HSE06 hybrid DFT run on Ni2AuCu (I-4m2), (100) surface, 5.5 Å film (remark: doubtful) finished: magnetic moment = 0.52 μ_B/atom
r2SCAN meta-GGA run on Li6AsPS2Se6 (Cm) finished: effective mass of electrons = 1.10 m0
PET-OMat-S (machine-learned potential) run on ordered Ga0.5Al0.5P (P21/m, No. 11), neutral Ga-on-Al antisite defect, vs. pure elements, 32 atoms/cell finished: E_f = 0.18 eV
DFT (PBEsol) run on Pr2NBi (P4/nmm, No. 129), (100) face, t_film = 4.6 Å (remark: doubtful: the result may have an error that comes from the set-up or the analysis) finished: largest local magnetic moment (spin contribution) = 1.853 μ_B
HSE06 hybrid DFT run on Cd5ZnO6 (C2/m, No. 12), Bi dopant on a Cd site (site 2 of 3), Bi doping level: 5% finished: calculated largest spacing between adjacent energy levels near the Fermi level = 1.284 eV, calculated E_gap (HOMO-LUMO) = 0.000 eV; vs experiment: Cd5ZnO6 (alloy, Fm-3m): band gap = 1.09 eV (film, ARPES)
HSE06 hybrid DFT run on BaSr2Sc2O6 (I4/mmm, No. 139), Bi dopant on a Sr site, site fraction 1/6 finished: calculated E_gap (HOMO-LUMO) = 0.000 eV
SCAN+rVV10 run on Mg3SnSe4 (I-42m, No. 121) finished: calculated energy band gap = 1.26 eV
HSE06 hybrid DFT run on Mo3Ga3B (Imm2) (remark: doubtful: it includes the strain energy of another functional's geometry) finished: energy of mixing ΔE_mix (reference states: Mo3B4 and Mo3Ga4, both in space group Immm) = 283.0 meV per atom
r2SCANh run on GaAl6As6Sb (R3m, No. 160), neutral Ga-on-As antisite defect (site 6 of 6), 42-atom host supercell (remark: doubtful: the moment doesn't fit the electron count, so bands are partly filled on this k-mesh) finished: calculated largest spacing between adjacent energy levels near the Fermi level = 0.270 eV, calculated E_gap (HOMO-LUMO) = 0.000 eV, total magnetization of the cell = 0.999 μ_B, largest local magnetic moment (spin contribution) = 0.115 μ_B
r2SCAN+D3(BJ)+SOC run on Ti3InN2 (P63/mmc), neutral H interstitial, 48-atom cell, from the pure elements finished: E_f = 0.44 eV
PET-OMat-S (machine-learned potential) run on NpI3 (neptunium triiodide) (P63/m, No. 176), (0001) face, t_film = 6.8 Å (remark: not the ground state) finished: surface energy σ = 0.25 J/m²
sX-LDA run on RbAgS3, slab model of the (001) surface, thickness t ≈ 10 Å (ordered-cell indices), Se substitution at the outermost S sites finished: calculated minimum direct band gap = 2.054 eV
optPBE-vdW run on In4Ga3AlSb8 (Pm, No. 6), neutral In-on-Ga antisite defect (site 2 of 3), vs. pure elements, 32 atoms/cell (remark: doubtful: it includes the strain energy of another functional's geometry) finished: E_f = 0.31 eV
HSE06 hybrid DFT run on Cr2Ti2NbN5 (I4mm, No. 107), neutral Ti monovacancy (site 1 of 2), 50-atom host supercell (remark: not the ground state; doubtful) finished: total magnetization of the cell = 27.91 μ_B
HSE06 hybrid DFT run on Fe5CoNi4 (P4/mmm, No. 123), (110) face, t_film = 3.5 Å finished: work function φ = 4.29 eV
r2SCAN-L run on WMoSiGe3 (Amm2, No. 38) finished: calculated energy band gap = 0.00 eV
r2SCAN+SOC run on Zr4PtAg (P4/mmm, No. 123), neutral Zr-on-Ag antisite defect, 24-atom host supercell finished: electronic density of states near the Fermi level (within about 0.4 eV) = 0.763 states/eV per atom
HISS+SOC run on MgCu2SnSe4 (Pmn21, No. 31), (110) face, t_film = 10.6 Å finished: calculated energy band gap = 1.97 eV
DFT (PBEsol) run on La8Ag2Al (C2/m, No. 12), (110) face, t_film = 4.9 Å finished: electronic density of states near the Fermi level (within about 0.2 eV) = 1.709 states/eV per atom
r2SCAN meta-GGA run on K2TiF5 (Immm), (100) surface, 4.0 Å film finished: electron affinity (EA) = 0.79 eV
HSE06 hybrid DFT run on Y3Sc2In3N8 (C2/m, No. 12), neutral Y monovacancy (site 1 of 2), 32-atom host supercell (remark: doubtful: the moment doesn't fit the electron count, so bands are partly filled on this k-mesh) finished: calculated largest spacing between adjacent energy levels near the Fermi level = 1.643 eV, calculated E_gap (HOMO-LUMO) = 0.000 eV, total magnetization of the cell = 2.5 μ_B, largest local magnetic moment (spin contribution) = 0.554 μ_B
SevenNet-l3i5 (machine-learned potential) run on RuIr3 (I4/mmm, No. 139), Co dopant on an Ir site (site 2 of 2), site fraction 1/24 finished: energy of substitution = 0.10 eV
OFR2 run on SrTiIr (P4/nmm), Mo substituting for Ti, 1 in 8 (remark: doubtful: it includes the strain energy of another functional's geometry) finished: energy of substitution = 1.44 eV
r2SCAN meta-GGA run on Co4NiVS8 (R3m, No. 160), neutral Ni-on-S antisite defect (next to 4 Co), vs. pure elements, 28 atoms/cell (remark: doubtful) finished: E_f = 3.11 eV
MS-B86bl run on CdGa2O4 (cadmium gallate) (P-42m, No. 111), neutral Cd monovacancy, vs. pure elements, 28 atoms/cell (remark: doubtful: it includes the strain energy of another functional's geometry) finished: E_f = 4.64 eV
optB88-vdW run on Ta5Ni8 (R-3m), (10-11) surface, 8.1 Å film finished: electronic density of states near the Fermi level (within about 0.2 eV) = 1.077 states/eV per atom
HSE06 hybrid DFT run on SnSi2As4 (P-42m, No. 111), In dopant on a Sn site, site fraction 1/4 finished: calculated largest spacing between adjacent energy levels near the Fermi level = 0.270 eV, calculated E_gap (HOMO-LUMO) = 0.000 eV
MACE-MPA-0 (machine-learned potential) run on InGa2BNP3 (P1, No. 1) finished: ΔEf = -0.15 eV atom⁻¹
DFT (PBEsol) run on BaIr4Ge6 (I-42m) (remark: doubtful: the cell is unstable against strain in DFT) finished: C11 = 265.6 GPa, C12 = 73.66 GPa, C13 = 93.87 GPa, C33 = 306.3 GPa, C44 = 86.17 GPa
r2SCAN meta-GGA run on 3R-niobium diselenide, Ta dopant on a Nb site, Ta doping level: 8.33% (remark: doubtful: the cells may differ in a second way, such as a distortion that only some of them made, so their differences needn't come from the stated change) finished: electronic density of states near the Fermi level (within about 0.4 eV) = 0.622 states/eV per atom
DFT (PBEsol) run on AgSbHF5 (I4mm) finished: ΔEf = -1.64 eV atom⁻¹
r2SCAN meta-GGA run on MgHg2S3 (Cmc21, No. 36), (100) face, t_film = 18.4 Å finished: electron affinity (EA) = 4.61 eV